Computed values

CaFe₂Si₂ (I4/mmm, No. 139); r2SCAN; shear modulus 67 GPa; Young's modulus 162 GPa
MgNi2O4 (I41/amd); r²SCAN+U; shear modulus 64 GPa; Young's modulus 171 GPa
Hf₃Ni₂Si₃ (Cmcm, No. 63); r2SCAN; shear modulus 103 GPa; Young's modulus 258 GPa
MgZn₄Se₅ (P3m1, No. 156); r2SCAN; shear modulus 26 GPa; Young's modulus 68 GPa
TiV₆Mo₃ (P2₁/m, No. 11); r2SCAN; shear modulus 53 GPa; Young's modulus 145 GPa
Sc₅Ge₃ (P6₃/mcm, No. 193); r2SCAN; shear modulus 73 GPa; Young's modulus 172 GPa
Y₃Mg₂Os (P4/mmm, No. 123); r2SCAN; shear modulus 31 GPa; Young's modulus 79 GPa
Y3Co2Ge3 (Cmcm); r2SCAN; shear modulus 67 GPa; Young's modulus 163 GPa
Cs₃LaBi₂O₆ (P3̄m1, No. 164); r²SCAN+rVV10; shear modulus 20 GPa; Young's modulus 50 GPa
Cu₆FeSnS₈ (F4̄3m, No. 216); r2SCAN; shear modulus 24 GPa; Young's modulus 66 GPa
TiAlGe (Cmcm); r2SCAN; shear modulus 84 GPa; Young's modulus 203 GPa
double perovskite LiLa₂RuO₆; r2SCAN; shear modulus 59 GPa; Young's modulus 150 GPa
BaIn2O4 (P21/c); r2SCAN; shear modulus 47 GPa; Young's modulus 126 GPa
Zn₃Ta₂O₈ (C2/c, No. 15); r2SCAN; shear modulus 46 GPa; Young's modulus 123 GPa
InOF (Fddd, No. 70); r2SCAN; shear modulus 64 GPa; Young's modulus 170 GPa
MgSb2Se4 (R-3m); r²SCAN+rVV10; shear modulus 22 GPa; Young's modulus 56 GPa
kusachiite (Bi₂CuO₄); r²SCAN+U; shear modulus 28 GPa; Young's modulus 72 GPa
Pt₅ZnP (P4/mmm, No. 123); r2SCAN; shear modulus 80 GPa; Young's modulus 216 GPa
Ca₉Sn₃O₂ (P3̄m1, No. 164); r2SCAN; shear modulus 43 GPa; Young's modulus 100 GPa
Fe₄Al₃Si (P4/mmm, No. 123); r2SCAN; shear modulus 108 GPa; Young's modulus 266 GPa
MnNi6As (Fm-3m); r²SCAN+rVV10; shear modulus 90 GPa; Young's modulus 234 GPa
LaCdAl (C2/m, No. 12); r2SCAN; shear modulus 37 GPa; Young's modulus 92 GPa
Hf₈C₃N₄ (C2/m, No. 12); r2SCAN; shear modulus 174 GPa; Young's modulus 422 GPa
ZrNbCu (P4/nmm, No. 129); r2SCAN; shear modulus 48 GPa; Young's modulus 130 GPa
SrAlTaO₅ (C2/c, No. 15); r2SCAN; shear modulus 64 GPa; Young's modulus 164 GPa
ZnWO₄ (P2/c, No. 13); r2SCAN; shear modulus 55 GPa; Young's modulus 149 GPa
Rb₂Li₂GeO₄ (P1̄, No. 2); r2SCAN; shear modulus 24 GPa; Young's modulus 62 GPa
cubic NiO; r2SCAN; shear modulus 101 GPa; Young's modulus 262 GPa; vs lab value: shear modulus = 90.77 GPa (single crystal, 298 K), Young's modulus = 231.9 GPa (single crystal, 298 K)
Tm₄BS₃ (R3̄m, No. 166); PBEsol; shear modulus 53 GPa; Young's modulus 136 GPa
LaCuOS (P4/nmm, No. 129); r2SCAN; shear modulus 43 GPa; Young's modulus 112 GPa
Sc₂Mo (P4/nmm, No. 129); PBEsol; shear modulus 41 GPa; Young's modulus 106 GPa
YPd₂In₄ (P4/mmm, No. 123); r2SCAN; shear modulus 41 GPa; Young's modulus 107 GPa